Calculations on H6LiRhSr2 (space group Fm-3m) with PBEsol yield a formation energy of -0.57 eV/atom.

With r2SCAN, we obtain for MoRhSi (space group Pnma) a density of 9.02 g/cm³, an energy above competing phases of 43 meV/atom, a cohesive energy of 5.83 eV/atom and a states at Fermi level of 0.40 per eV per atom.

With r2SCAN, we obtain for BeH4Li2 (space group Pmn2_1) a static dielectric constant of 5.9.

Calculations on B2O6W (space group Cm) (gap: HSE06, wavelength: 589, thickness: 500) with r2SCAN yield a calculated Kane energy of the transition across the least direct gap of 0.07 eV.

With an optimally tuned hybrid with spin-orbit coupling, we obtain for AsO4Sb (space group P2_1/m) a calculated band gap of 5.55 eV.

Calculations on As2K2Si (space group Ibam) with r2SCAN+rVV10 yield a density of 2.94 g/cm³ and a cohesive energy of 3.14 eV/atom.

With r2SCAN, we obtain for BaFPZn (space group P4/nmm) a density of 5.15 g/cm³, an energy above competing phases of -14 meV/atom and a cohesive energy of 4.05 eV/atom.

Calculations on NaAgSe (space group Cmcm) with r2SCAN+rVV10 yield a density of 5.22 g/cm³ and a cohesive energy of 3.00 eV/atom.

With PBEsol, we obtain for Bi2Li3Pd2 (space group R3m) a formation energy of -0.49 eV/atom.

Calculations on BiNa2Tl (space group Fm-3m) with r2SCAN, of the electrons alone yield a refractive index of 6.382 and a birefringence of 0.000.

With r2SCAN, we obtain for CaO8ThV2 (space group I-4m2) a formation energy of -3.23 eV/atom.

Calculations on NiSbZr (space group Pnma) with r2SCAN yield a volume of 17.8 Å³/atom.

With PBEsol, Reuss's bound at 300 K, we obtain for Nd3AlN (space group Pm-3m) a Reuss bulk modulus at 300 K by PBEsol of 80.2 GPa.

With HSE06, we obtain for KPd2S3 (space group R-3m) a calculated band gap of 1.79 eV.

With r2SCAN, we obtain for B2F8Mg (space group P1) an electronic permittivity of 1.88.

With HSE06, we obtain for S2SbTl (space group R-3m) a calculated least direct gap of 0.62 eV, a density of 6.23 g/cm³ and an energy above competing phases of 69 meV/atom. Experiment gives S2SbTl (P-1) a smallest direct gap of 1.69 eV (300 K, reflectivity). Experiment gives S2SbTl (weissbergite, P-1) a density of 5.79 g/cm³.

Calculations on cubic Rb2GeF6 (space group Fm-3m) with r2SCAN+rVV10 yield a net magnetic moment of 0.00 μB/atom.

With vdW-DF-cx, we obtain for Br2Cu2O4Sr3 (space group I4/mmm) a formation energy of -1.99 eV/atom.

Calculations on KSnBr3 (space group Cmcm) with r2SCAN+rVV10 with independent particles and HSE06's gap yield an electronic permittivity by independent particles of 4.51, a Abbe number of 9.2, a spread of the onset of absorption between polarisations of 0.53 eV, a limiting solar efficiency of a film 500 nm thick of 4.9 % and an absorption coefficient at 589 nm of 0.00 per μm.

With HSE06, we obtain for Na2CaSiO4 (space group P213) a calculated least direct gap of 5.14 eV.

Calculations on N2ScTi (space group I4_1/amd) with r2SCAN yield a width of the clear window above the lowest plasmon of 0.04 eV, a width of the hyperbolic range of photon energy of 0.00 eV, a chroma C* of 16, a lightness L* of 45, a redness a* of 10 and a yellowness b* of -12.

With r2SCAN, we obtain for NOP (space group P222_1) a formation energy of -1.27 eV/atom. As measured, NOP (alloy, I-42d) has a formation enthalpy of -371.7 kJ/mol (298 K, high-temperature solution calorimetry in sodium molybdate melt).

With r2SCAN, we obtain for NbO6VZn (space group Cm) a volume of 11.6 Å³/atom.

Calculations on K2LiO4V (space group C2/m) with r2SCAN yield a formation energy of -2.45 eV/atom.